First-principles data

- La4InGa (C2/m): r2SCAN shear modulus μ 22.6 GPa, Young's modulus E 56.5 GPa, Poisson's ratio (μ) 0.25, crystallographic density Dx 6.64 g/cm^3, bulk modulus 36.0 GPa, Ranganathan–Ostoja-Starzewski anisotropy index 0.54
- La2Mn3CuGe4 (P-4m2): r2SCAN shear modulus μ 55.4 GPa, Young's modulus E 136 GPa, Poisson's ratio (μ) 0.23, crystallographic density Dx 6.84 g/cm^3, bulk modulus 83.7 GPa, Ranganathan–Ostoja-Starzewski anisotropy index 0.16
- La2ZnNiO6 (R-3): r²SCAN+U shear modulus μ 61.8 GPa, Young's modulus E 166 GPa, Poisson's ratio (μ) 0.34, crystallographic density Dx 7.19 g/cm^3, bulk modulus 175 GPa, Ranganathan–Ostoja-Starzewski anisotropy index 0.83
- AlB2-type CrB2 (P6/mmm): r2SCAN shear modulus μ 198 GPa, Young's modulus E 461 GPa, Poisson's ratio (μ) 0.16, crystallographic density Dx 5.21 g/cm^3, bulk modulus 222 GPa, Ranganathan–Ostoja-Starzewski anisotropy index 0.44; vs measured: shear modulus = 175 GPa (single crystal, 300 K, rectangular parallelepiped resonance), Young's modulus = 540 GPa, Poisson's ratio = 0.206 (single crystal, 300 K, rectangular parallelepiped resonance), density = 5.16 g/cm³ (AlB2 type, X-ray), bulk modulus = 240.2 GPa (single crystal, 300 K, rectangular parallelepiped resonance)
- Fe3NiSi4 (R3): r2SCAN shear modulus μ 136 GPa, Young's modulus E 341 GPa, Poisson's ratio (μ) 0.25, crystallographic density Dx 6.50 g/cm^3, bulk modulus 226 GPa, Ranganathan–Ostoja-Starzewski anisotropy index 0.03
- ErCuAl (P-62m): r2SCAN shear modulus μ 46.8 GPa, Young's modulus E 120 GPa, Poisson's ratio (μ) 0.28, crystallographic density Dx 7.76 g/cm^3, bulk modulus 93.1 GPa, Ranganathan–Ostoja-Starzewski anisotropy index 0.98
- Ba2Sr3As4 (P21/c): r²SCAN+rVV10 shear modulus μ 25.2 GPa, Young's modulus E 62.7 GPa, Poisson's ratio (μ) 0.24, crystallographic density Dx 4.94 g/cm^3, bulk modulus 40.3 GPa, Ranganathan–Ostoja-Starzewski anisotropy index 0.27
- Sr2Zn3(PO4)2(TeO3)2 (P21/c): r2SCAN shear modulus μ 35.0 GPa, Young's modulus E 90.1 GPa, Poisson's ratio (μ) 0.29, crystallographic density Dx 4.83 g/cm^3, bulk modulus 67.8 GPa, Ranganathan–Ostoja-Starzewski anisotropy index 0.39
- Co2Ti3Sb(PO4)6 (P1): r²SCAN+U shear modulus μ 46.0 GPa, Young's modulus E 121 GPa, Poisson's ratio (μ) 0.32, crystallographic density Dx 3.55 g/cm^3, bulk modulus 108 GPa, Ranganathan–Ostoja-Starzewski anisotropy index 0.54
- Pd2Zn2In (P4/mbm): r2SCAN shear modulus μ 33.3 GPa, Young's modulus E 91.4 GPa, Poisson's ratio (μ) 0.37, crystallographic density Dx 9.45 g/cm^3, bulk modulus 116 GPa, Ranganathan–Ostoja-Starzewski anisotropy index 0.93
- Ru2GaSb (Fm-3m): r2SCAN shear modulus μ 73.8 GPa, Young's modulus E 198 GPa, Poisson's ratio (μ) 0.34, crystallographic density Dx 10.8 g/cm^3, bulk modulus 209 GPa, Ranganathan–Ostoja-Starzewski anisotropy index 0.94
- Y3Zn2Al4 (C2/m): r2SCAN shear modulus μ 62.3 GPa, Young's modulus E 147 GPa, Poisson's ratio (μ) 0.18, crystallographic density Dx 4.50 g/cm^3, bulk modulus 74.7 GPa, Ranganathan–Ostoja-Starzewski anisotropy index 0.65
- SrCaPd2Zn (Imm2): r2SCAN shear modulus μ 26.6 GPa, Young's modulus E 69.7 GPa, Poisson's ratio (μ) 0.31, crystallographic density Dx 5.96 g/cm^3, bulk modulus 60.6 GPa, Ranganathan–Ostoja-Starzewski anisotropy index 0.35
- BaHgSe2 (Pmc21): r²SCAN+rVV10 shear modulus μ 17.3 GPa, Young's modulus E 44.8 GPa, Poisson's ratio (μ) 0.30, crystallographic density Dx 6.64 g/cm^3, bulk modulus 37.1 GPa, Ranganathan–Ostoja-Starzewski anisotropy index 0.24
- LaAgBiO (P4/nmm): r2SCAN shear modulus μ 22.4 GPa, Young's modulus E 60.0 GPa, Poisson's ratio (μ) 0.34, crystallographic density Dx 8.33 g/cm^3, bulk modulus 60.1 GPa, Ranganathan–Ostoja-Starzewski anisotropy index 2.7
- BaNb2F12 (P1): r2SCAN shear modulus μ 7.6 GPa, Young's modulus E 20.1 GPa, Poisson's ratio (μ) 0.33, crystallographic density Dx 3.70 g/cm^3, bulk modulus 17.2 GPa, Ranganathan–Ostoja-Starzewski anisotropy index 2.2
- SrBi2Se4 (Cmcm): r²SCAN+rVV10 shear modulus μ 22.4 GPa, Young's modulus E 59.1 GPa, Poisson's ratio (μ) 0.32, crystallographic density Dx 6.66 g/cm^3, bulk modulus 53.9 GPa, Ranganathan–Ostoja-Starzewski anisotropy index 0.70
- C10H8MnN6O4S2 (P-1): r²SCAN+rVV10 shear modulus μ 6.6 GPa, Young's modulus E 17.6 GPa, Poisson's ratio (μ) 0.33, crystallographic density Dx 1.89 g/cm^3, bulk modulus 16.4 GPa, Ranganathan–Ostoja-Starzewski anisotropy index 1.5
- Ti2PtZn2 (I4/mmm): r2SCAN shear modulus μ 80.2 GPa, Young's modulus E 201 GPa, Poisson's ratio (μ) 0.26, crystallographic density Dx 9.27 g/cm^3, bulk modulus 137 GPa, Ranganathan–Ostoja-Starzewski anisotropy index 0.58
- MgGa (I41/a): r2SCAN shear modulus μ 23.1 GPa, Young's modulus E 61.0 GPa, Poisson's ratio (μ) 0.32, crystallographic density Dx 4.12 g/cm^3, bulk modulus 56.9 GPa, Ranganathan–Ostoja-Starzewski anisotropy index 2.0
- CaScNi2Si4 (Amm2): r2SCAN shear modulus μ 62.7 GPa, Young's modulus E 160 GPa, Poisson's ratio (μ) 0.27, crystallographic density Dx 4.17 g/cm^3, bulk modulus 116 GPa, Ranganathan–Ostoja-Starzewski anisotropy index 0.34
- LaCu4P3 (P4/mmm): r2SCAN shear modulus μ 45.5 GPa, Young's modulus E 120 GPa, Poisson's ratio (μ) 0.32, crystallographic density Dx 6.39 g/cm^3, bulk modulus 108 GPa, Ranganathan–Ostoja-Starzewski anisotropy index 0.62
- C14H14OSe (P-1): r²SCAN+rVV10 shear modulus μ 5.5 GPa, Young's modulus E 14.4 GPa, Poisson's ratio (μ) 0.30, crystallographic density Dx 1.60 g/cm^3, bulk modulus 11.5 GPa, Ranganathan–Ostoja-Starzewski anisotropy index 3.8
- Ca3Al2As4 (C2/c): r2SCAN shear modulus μ 34.3 GPa, Young's modulus E 85.1 GPa, Poisson's ratio (μ) 0.24, crystallographic density Dx 3.61 g/cm^3, bulk modulus 53.7 GPa, Ranganathan–Ostoja-Starzewski anisotropy index 0.35; vs measured: density = 3.71 g/cm³ (X-ray density, X-ray diffraction)